First-principles data

compound	space group	case	functional	remark	result	experiment
tetragonal BaPb₂F₅I	P4/nmm, tetragonal	-	DSH	-	calculated largest eigenvalue gap in the neighborhood of the Fermi level 4.873 eV; calculated E_gap (HOMO-LUMO) 4.873 eV	-
rhombohedral Mg₂RhBiO₆	R3, rhombohedral	neutral Bi interstitial, supercell size: 40 atoms	DFT-HSE06	doubtful: the k-mesh, or the interpolation on it, may be too coarse	calculated largest eigenvalue gap in the neighborhood of the Fermi level 1.268 eV	-
rhombohedral K₃ScCl₆	R3̄, rhombohedral	-	WC	-	calculated largest eigenvalue gap in the neighborhood of the Fermi level 4.236 eV; calculated E_gap (HOMO-LUMO) 4.236 eV	-
monoclinic ScTaO₄ (scandium tantalate)	P2/m, monoclinic	neutral vacancy on the Ta sublattice, supercell size: 24 atoms	RS-DDH	doubtful: the cell, or its vacuum, may be too small for this result	calculated largest eigenvalue gap in the neighborhood of the Fermi level 3.355 eV; calculated E_gap (HOMO-LUMO) 3.355 eV; net spin magnetisation per cell 3 μB; maximum spin magnetic moment on a single atom 0.813 μB	-
monoclinic PbBiO₂F	P2₁/m, monoclinic	Li-on-Pb substitution, 1 of 6 replaced	DFT-HSE06	-	calculated largest eigenvalue gap in the neighborhood of the Fermi level 3.231 eV; calculated E_gap (HOMO-LUMO) 0.000 eV	-
orthorhombic In₃Al₂N₅	Imm2, orthorhombic	-	r2SCAN+rVV10	-	calculated largest eigenvalue gap in the neighborhood of the Fermi level 0.856 eV; calculated E_gap (HOMO-LUMO) 0.856 eV	Al0.40In0.60N (alloy, P63mc): optical gap 2.3 eV (film, 298 K, apparent gap, high residual carrier concentration, optical transmittance)
chalcopyrite cadmium tin phosphide	I4̄2d, tetragonal	Ni-on-Cd substitution, doped with 10% nickel	r2SCAN+rVV10	-	calculated largest eigenvalue gap in the neighborhood of the Fermi level 0.391 eV; calculated E_gap (HOMO-LUMO) 0.000 eV	undoped CdSnP2 (chalcopyrite, I-42d): band gap 1.17 eV (298 K, direct)
tetragonal BaZrO₃ (barium zirconate)	I4/mcm, tetragonal	Sr-on-Ba substitution, 1 of 8 replaced	r2SCAN+D3(BJ)	-	calculated largest eigenvalue gap in the neighborhood of the Fermi level 3.854 eV; calculated E_gap (HOMO-LUMO) 3.854 eV	undoped BaZrO3 (cubic perovskite, Pm-3m): band gap 5.3 eV
brownmillerite Sr2In2O5	Ima2	K substituting for Sr, 12.5% K	DFT-HSE06	doubtful: a missing or small moment may come from starting with too little spin, or none	calculated largest eigenvalue gap in the neighborhood of the Fermi level 2.364 eV; net spin magnetisation per cell 0.000 μB; maximum spin magnetic moment on a single atom 0.000 μB	-
orthorhombic Y₂S₂Se	Immm, orthorhombic	As-on-S substitution, 1 of 14 replaced	DFT-r2SCAN	-	calculated largest eigenvalue gap in the neighborhood of the Fermi level 1.094 eV; calculated E_gap (HOMO-LUMO) 0.528 eV	-
Ba2ZnS3	Pnma	neutral Zn vacancy, 48-atom cell	AM05	doubtful: the moment doesn't fit the electron count, so bands are partly filled on this k-mesh	calculated largest eigenvalue gap in the neighborhood of the Fermi level 1.998 eV; calculated E_gap (HOMO-LUMO) 0.000 eV	undoped Ba2ZnS3 (Pnma): band gap 3.18 eV (powder, optical absorption spectrum)
BaOsF6	R-3m	Sr substituting for Ba, 1 in 4	DFT-PBEsol	-	calculated largest eigenvalue gap in the neighborhood of the Fermi level 2.281 eV; calculated E_gap (HOMO-LUMO) 0.000 eV	-
orthorhombic MgMoO₄ (magnesium molybdate)	Cmcm, orthorhombic	neutral Cu in an interstitial position, supercell size: 36 atoms	DFT-HSE06	-	calculated largest eigenvalue gap in the neighborhood of the Fermi level 1.652 eV; calculated E_gap (HOMO-LUMO) 1.642 eV; net spin magnetisation per cell 1 μB; maximum spin magnetic moment on a single atom 0.487 μB	MgMoO4 (C2/m): optical gap 4.97 eV (the energy at which the edge's Urbach tails converge, from 100 to 500 K, by optical absorption, on a single crystal)
trigonal Ga₄Al₄Se₇S	P3m1, trigonal	-	r2SCAN0	-	calculated largest eigenvalue gap in the neighborhood of the Fermi level 2.613 eV; calculated E_gap (HOMO-LUMO) 2.613 eV	-
Sr2MnSi2O7	P-421m	neutral Si-on-Mn antisite, 48-atom cell	DFT-r2SCAN	doubtful: the moment doesn't fit the electron count, so bands are partly filled on this k-mesh	calculated largest eigenvalue gap in the neighborhood of the Fermi level 1.331 eV; calculated E_gap (HOMO-LUMO) 0.000 eV	-
PdN2O6	-	sheet	DFT-HSE06	-	calculated largest eigenvalue gap in the neighborhood of the Fermi level 3.618 eV; calculated E_gap (HOMO-LUMO) 3.618 eV	-
orthorhombic BaLaAgS₃	Cmcm, orthorhombic	Bi-on-S substitution (5-fold site), 1 of 18 replaced	TM	doubtful	calculated largest eigenvalue gap in the neighborhood of the Fermi level 0.691 eV; calculated E_gap (HOMO-LUMO) 0.000 eV	-
tetragonal Cd₅SSe₄	I4̄m2, tetragonal	Ga-on-Cd substitution (site 2 of 3), 1 of 15 replaced	DFT-HSE06	-	calculated largest eigenvalue gap in the neighborhood of the Fermi level 1.348 eV; calculated E_gap (HOMO-LUMO) 0.000 eV	-
rhombohedral Mg₂HgZnS₄	R3m, rhombohedral	-	TASK	-	calculated largest eigenvalue gap in the neighborhood of the Fermi level 2.309 eV; calculated E_gap (HOMO-LUMO) 2.309 eV	-
orthorhombic BaY₂O₄ (barium yttrium oxide)	Cmcm, orthorhombic	-	DFT (LDA)	-	calculated largest eigenvalue gap in the neighborhood of the Fermi level 2.724 eV; calculated E_gap (HOMO-LUMO) 2.724 eV	-
MgCdZn2O4	Pmm2	neutral Mg vacancy, 32-atom cell	DFT-HSE06	-	calculated largest eigenvalue gap in the neighborhood of the Fermi level 1.250 eV; net spin magnetisation per cell 2 μB; maximum spin magnetic moment on a single atom 0.644 μB	-
Na3AlAs2	Ibam	P substituting for As, 1 in 16	DFT-r2SCAN	-	calculated largest eigenvalue gap in the neighborhood of the Fermi level 1.506 eV; calculated E_gap (HOMO-LUMO) 1.506 eV	-
alpha-boron	R3̄m, rhombohedral	-	TASK	-	calculated largest eigenvalue gap in the neighborhood of the Fermi level 1.552 eV; calculated E_gap (HOMO-LUMO) 1.552 eV	B (phase not stated): band gap 1.53 eV (298 K)
tetragonal Ba₂AuInO₄	P4/mmm, tetragonal	Cd-on-In substitution, 1 of 4 replaced	HISS	doubtful	calculated largest eigenvalue gap in the neighborhood of the Fermi level 1.993 eV; net spin magnetisation per cell 0.500 μB; maximum spin magnetic moment on a single atom 0.096 μB	-